Computed values

- Ti2NbTa2C5 [R3m]: DFT-PBE mean density of states in a window of roughly ±0.4 eV centred on EF 0.301 states/eV per atom
- wurtzite InN, (10-10)-oriented surface, 9.2 Å film: DFT-PBEsol ionization potential (IP) 5.19 eV
- YSc2N3 [P-3m1], neutral H interstitial, 24-atom cell: DFT-PBEsol mean density of states in a window of roughly ±0.4 eV centred on EF 0.083 states/eV per atom
- Hf3ZrSe8 [No. 164], V_{Hf}^{×} (site 1 of 2), 36-atom cell: PBE+D3(BJ) (remark: doubtful: the moment doesn't fit the electron count, so bands are partly filled on this k-mesh) net spin magnetic moment per cell 1.75 μ_B, highest spin magnetic moment among all atomic sites 0.177 μ_B
- CaH2 [No. 225], (110)-oriented surface, 17.1 Å film: WC (remark: doubtful: it includes the strain energy of another functional's geometry) surface energy σ 0.63 J/m²
- ZnSiN2 [No. 156], (11-20)-oriented surface, 6.1 Å film: PBEsol+D3(BJ) ionization potential (IP) 5.45 eV
- BiSeI [No. 62], (010)-oriented surface, 6.3 Å film: DFT (LDA) EA 4.46 eV [observed: BiSeI (Pnma): electron affinity 4.1 eV (film, UPS ionisation energy minus the measured optical gap)]
- NbW2S5Se [No. 8], nanosheet, 2 layers: DFT (LDA) (remark: doubtful) electron work function 5.93 eV
- Tl3Cl2I [No. 187], V_{Tl}^{×} (7-fold site), 24-atom cell, from the pure elements: DFT-PBEsol E_f 1.81 eV
- tausonite (SrTiO3), Ag_{Sr}, 1 in 8: DFT-PBEsol (remark: doubtful) energy of substitution 7.89 eV
- Nb4As3P [No. 5], Mo_{Nb} (site 1 of 3), 1 in 16: MACE-MPA-0+D3(BJ) (machine-learned potential) energy of substitution 1.04 eV
- Ni2GeSi [No. 11]: PW91 mean density of states in a window of roughly ±0.2 eV centred on EF 0.279 states/eV per atom
- ScIn5Y2N8 [No. 6]: mBJ electron effective mass 0.20 m0
- Al2O3 [No. 148], (11-20)-oriented surface, 7.2 Å film: r2SCAN+D4 EA 3.29 eV [observed: Al2O3 (amorphous): electron affinity 3 eV]
- SnPtSe2S2, nanosheet: DFT (r2SCAN) EA 4.74 eV
- Ag9In2Sn [No. 10], V_{Ag}^{×} (site 2 of 4), 24-atom cell: DFT-PBEsol average outward displacement of the defect's nearest neighbors -0.035 Å, maximum host-atom displacement 0.127 Å